compound  space group  system  functional  remark  result  experiment
As1 Ga2 In2 N3  Pm, #6  -  AM05  -  density of states within about 0.4 eV of the Fermi level 0.117 states/eV per atom  -
LuRu2Si2  I4/mmm  neutral Ru-on-Lu antisite, 25-atom cell  r²SCAN  -  density of states within about 0.4 eV of the Fermi level 0.478 states/eV per atom  -
chalcopyrite BeSiAs2  I-42d  (110) surface, 11.3 Å film  LAK  -  ionization potential 5.50 eV  -
Ca2 Cl1 N1  R-3m, #166  (11-20) surface, film 10.9 angstroms in thickness  GGA-PBEsol  -  mean distance to the nearest neighbour 2.426 Å; distance between the film's outermost nuclei 9.322 Å; shortest distance between two atoms 2.219 Å  -
Hf1 O4 Si1  Cmmm, #65  (010) surface, film 13.1 angstroms in thickness  SevenNet-0 (machine-learned potential)  -  surface energy 1.10 J/m²  -
Pb4 Se5 Sn1  R-3m, #166  (11-20) surface, film 8.6 angstroms in thickness  GGA-PBEsol  -  calculated band gap 0.79 eV  -
As1 Ti1  P6_3/mmc, #194  (11-20) surface, film 5.4 angstroms in thickness  GGA-PBEsol  -  work function 4.35 eV  -
Nb1 Ru2 Ta1  P4/mmm, #123  -  GGA-PBEsol  -  lowest optical phonon at the zone centre (negative if imaginary) 113.7 cm⁻¹  -
Cs2 Cu1 F6  Fm-3m, #225  Rb at the Cs position, 25% Rb doping  GGA-PBEsol  -  lattice constant a 8.755 Å; mean distance from the doped site to its 12 nearest neighbours 3.080 Å; change in volume per atom -3.198 %  -
N2 Ti1 Zr1  R-3m, #166  Nb at the Zr position, substituted fraction x = 1/7  GGA-PBE  doubtful: it includes the strain energy of another functional's geometry  substitution energy 1.30 eV  -
Si4Ge3Sn  Pm  Bi substituting for Ge (next to 2 Ge and 2 Si), 16.7% Bi  GGA-PBE  -  lattice constant a 6.668 Å; lattice constant b 4.103 Å; lattice constant c 7.140 Å; mean distance from the doped site to its 4 nearest neighbours 2.712 Å; change in volume per atom 4.322 %  -
Cu1 Sn1  -  slab model of the (10-10) surface, ~7 Å thick, outermost Sn replaced by Al  GGA-PBEsol  -  work function 4.25 eV  -
monoclinic HfO2  -  (010) surface, film 10.4 angstroms in thickness  revPBE  -  electron affinity 1.14 eV  HfO2 (phase not stated): electron affinity 2.5 eV
NaAlSi  P4/nmm  (100) surface, 8.2 Å film  r²SCAN  doubtful: it includes the strain energy of another functional's geometry  surface energy 0.70 J/m²  -
Ge1 N2 O1 Si1  Cm, #8  -  GGA-PBE  -  lattice constant a 5.674 Å; lattice constant b 9.167 Å; lattice constant c 5.034 Å; density 3.671 g/cm³; mean distance to the nearest neighbour 1.721 Å; β of the conventional cell 90.52 °  -
GaAlNP  P3m1  (11-20) surface, 7.0 Å film  HSE  -  calculated band gap 2.03 eV  -
Mo5 W2  R-3m, #166  -  EAM (force field)  -  volume 15.8 Å³ per atom  -
As2 Ba1 Co2  I4/mmm, #139  (101) surface, film 3.7 angstroms in thickness  PW91  -  calculated band gap 0.00 eV  bulk As2 Ba1 Co2 (I4/mmm): band gap 0 eV (metallic, no gap)
C1 Hf1 W1  P3m1, #156  (11-20) surface, film 6.2 angstroms in thickness  GGA-PBEsol  -  surface energy 3.27 J/m²  -
cassiterite (SnO2)  -  -  GGA-PBE  -  lattice constant a 4.827 Å; lattice constant c 3.238 Å; density 6.633 g/cm³; mean distance to the nearest neighbour 2.089 Å; shortest distance between two atoms 2.089 Å  a = 4.74 Å, density 6.99 g/cm³ (cassiterite, gem-quality mineral)
Ba2 Nb1 O6 Sn1  P4/mmm, #123  neutral O monovacancy (next to 1 Nb and 1 Sn), 30-atom host supercell  GGA-PBEsol  -  mean outward shift of the defect site's first shell of neighbours -0.234 Å; largest shift of a host atom 0.528 Å  -
Ge1 Si1  R3m, #160  -  PET-OMat-S (machine-learned potential)  -  volume 21.9 Å³ per atom  -
Bi1 Sb1 Te3  C2/m, #12  ultrathin sheet, N = 2 layers  PET-OMat-S+D3(BJ) (machine-learned potential)  -  cleavage energy 0.41 J/m²  -
Al2 As3 Ga4 P2 Sb1  Cm, #8  -  DFT-LDA  -  mean electron effective mass 0.09 electron masses  -
C1 N2 Nb1 W2  P-6m2, #187  neutral W monovacancy, 24-atom host supercell  DFT-LDA  -  mean outward shift of the defect site's first shell of neighbours 0.056 Å; largest shift of a host atom 0.112 Å  -
Ba1 S1 Se1  Cc, #9  -  PET-OMat-S (machine-learned potential)  -  formation energy -1.39 eV per atom  -
Cu1 F8 In2 Li1  C2/m, #12  -  GGA-PBEsol  -  mean distance from Cu to its 2 nearest neighbours 2.059 Å; mean distance from Li to its 2 nearest neighbours 1.973 Å  -
O4 Si1 Sn1  Cmmm, #65  -  GGA-PBEsol  -  volume 9.9 Å³ per atom  -
Mg1 O4 Zn3  P3m1, #156  (11-20) surface, film 6.6 angstroms in thickness  PBE+D3  doubtful: it includes the strain energy of another functional's geometry  surface energy 1.31 J/m²  -
LiNbO3-type InFeO3  R3c  Cd substituting for Fe, 12.5% Cd  GGA-PBEsol  not the ground state; doubtful: the cell isn't fully relaxed  density of states within about 0.4 eV of the Fermi level 0.477 states/eV per atom; spin polarisation near the Fermi level -34.89 %; net spin moment of the cell 33.44 μB; largest spin moment on one atom 3.910 μB  -
Li  Im-3m  (110) surface, 9.7 Å film  BLYP  -  surface energy 0.34 J/m²  -
B1 Co1 Ni1  Fmmm, #69  (110) surface, film 5.3 angstroms in thickness  GGA-PBEsol  -  surface energy 2.97 J/m²  -